First-principles data

Q: What does r2SCAN give for triclinic BaCa2OsO6(O2) (P-1, #2)?
A: The energy offset between the first and second valence bands is 0.68 eV.

Experiment gives Ca2SiO4 (P21/c) a bulk modulus of 103 GPa (powder).
Q: What does r2SCAN give for alpha′H-Ca2SiO4?
A: The bulk modulus is 110 GPa.

Q: What does r2SCAN+rVV10 give for orthorhombic CeAgBiS4 (Imma, #74)?
A: The elastic constant C44 is 19.4 GPa, the elastic constant C55 is 20.2 GPa and the elastic constant C66 is 10.8 GPa.

In experiments on Sr2CrReO6 (Fm-3m), the bulk modulus is 170 GPa (powder, 295 K, energy-dispersive synchrotron XRD in a diamond anvil cell).
Task: estimate the r2SCAN+U result for cubic Sr2CrReO6 (Fm-3m, #225).
Answer: bulk modulus 187 GPa

Task: estimate the r2SCAN+U result for K4MgPu3O12 (Im-3m).
Answer: O 2p PDOS per atom integrated over occupied states 4.6 and oxygen 2p band centre (filled states only, valence band top at zero) -2.77 eV

Task: estimate the r2SCAN result for orthorhombic Y2CoCu (Amm2, #38).
Answer: NN Co–Cu separation 2.59 Å, NN Y–Cu separation 2.83 Å and NN Y–Co separation 2.85 Å

Q: What does r2SCAN give for Zr4CoGa (P4/mcc)?
A: The net spin moment is 0.00 Bohr magnetons per atom.

Task: estimate the r2SCAN result for CaCuP2O7 (P-1).
Answer: formation energy from the elements -2.39 eV/atom

Q: What does r2SCAN give for tetragonal Mg3TaIr4 (P4/mmm, #123)?
A: The average interband ε₂ between 800 and 2500 nm is 19.

Q: What does r2SCAN give for tetragonal HfZrPd2Cu2Al2 (P-4m2, #115)?
A: The Fermi-level DOS projected onto Hf 5d orbitals (per eV per Hf atom) is 0.66, the Fermi-level DOS projected onto Zr 4d orbitals (per eV per Zr atom) is 0.76, the Fermi-level DOS projected onto Pd 4d orbitals (per eV per Pd atom) is 0.17, the Fermi-level DOS projected onto Cu 3d orbitals (per eV per Cu atom) is 0.14 and the Fermi-level DOS projected onto Al 3p orbitals (per eV per Al atom) is 0.27.

Task: estimate the r2SCAN result for rhombohedral La3AgZn8 (R3m, #160).
Answer: elastic constant C11 80.7 GPa, elastic constant C12 52.0 GPa, elastic constant C13 54.7 GPa, elastic constant C33 77.1 GPa, elastic constant C44 12.0 GPa and elastic constant C14 -5.6 GPa

Task: estimate the r2SCAN result for monoclinic Y4RuIr (P2_1/c, #14).
Answer: Fermi-level DOS projected onto Y 4d orbitals (per eV per Y atom) 0.46, Fermi-level DOS projected onto Ru 4d orbitals (per eV per Ru atom) 0.19 and Fermi-level DOS projected onto Ir 5d orbitals (per eV per Ir atom) 0.11

Task: estimate the r2SCAN+rVV10 result for C10H14 (P21/c).
Answer: energy offset between the first and second valence bands 0.00 eV

Q: What does r2SCAN+U shifted to the HSE06 gap give for orthorhombic TlCdCrF6 (Imma, #74)?
A: The long-wavelength limit of the optical refractive index n∞ is 1.63, the electronic dielectric constant is 2.66, the n(589 nm) is 1.65, the optical anisotropy Δn in the long-wavelength limit is 0.024, the birefringence at 589 nm is 0.026 and the constringence is 49.

Task: estimate the r2SCAN result for Y6MnGa2 (P-62m).
Answer: atomic volume 26.9 Å³/atom

Task: estimate the r2SCAN result for orthorhombic Sr6In5Ga (Cmmm, #65).
Answer: elastic constant C11 65.9 GPa, elastic constant C12 3.2 GPa, elastic constant C13 24.2 GPa, elastic constant C22 66.9 GPa, elastic constant C23 24.0 GPa and elastic constant C33 45.7 GPa

Task: estimate the r2SCAN+rVV10 result for GeSCl2 (Pnna).
Answer: electron effective mass along b 0.60 m_0, effective mass of electrons along the crystallographic a axis 0.67 m_0 and electron effective mass along [001] 0.76 m_0

Task: estimate the r2SCAN+rVV10 shifted to the HSE06 gap result for trigonal Hg3GeS2F6 (P-3m1, #164).
Answer: long-wavelength limit of the optical refractive index n∞ 1.97, electronic dielectric constant 3.89, n(589 nm) 2.03, optical anisotropy Δn in the long-wavelength limit 0.203, birefringence at 589 nm 0.229 and constringence 22

Task: estimate the r2SCAN result for ScMnRh2 (P4/mmm).
Answer: μ_Sc -0.15 μ_B, μ_Mn 3.97 μ_B and μ_Rh 0.41 μ_B

Q: What does r2SCAN+U give for rhombohedral InAlCr2O6 (R3, #146)?
A: The Cr 3d PDOS per atom integrated over occupied states is 4.1, the chromium 3d band centre (filled states only, valence band top at zero) is -2.14 eV, the O 2p PDOS per atom integrated over occupied states is 5.0 and the oxygen 2p band centre (filled states only, valence band top at zero) is -3.39 eV.

When LiCl (Fm-3m) is measured, the refractive index is 1.66 (rocksalt, single crystal) and the electronic permittivity is 2.78.
Q: What does r2SCAN shifted to the HSE06 gap give for rock-salt LiCl?
A: The long-wavelength limit of the optical refractive index n∞ is 1.71, the electronic dielectric constant is 2.93, the n(589 nm) is 1.73, the constringence is 52, the direct absorption onset at α = 1 μm⁻¹ is 7.79 eV and the calculated energy difference ΔE (absorption onset minus band gap) is 0.01 eV.

Task: estimate the r2SCAN result for monoclinic Ni8Si2As (C2/m, #12).
Answer: worst-axis resistivity scaling figure of merit ρ0 × λ 16.2 ×10⁻¹⁶ Ω m²

Task: estimate the r2SCAN result for orthorhombic Nb3MoRu (Cmcm, #63).
Answer: real part ε1 of the complex permittivity for 633 nm light 2.4 and dielectric loss factor ε″ at 633 nm wavelength 40

Q: What does r2SCAN give for orthorhombic Ta14NbV (Cmmm, #65)?
A: The mean atoms-in-molecules (AIM) basin volume for Ta is 18.2 Å^3, the mean atoms-in-molecules (AIM) basin volume for Nb is 17.0 Å^3 and the mean atoms-in-molecules (AIM) basin volume for V is 13.2 Å^3.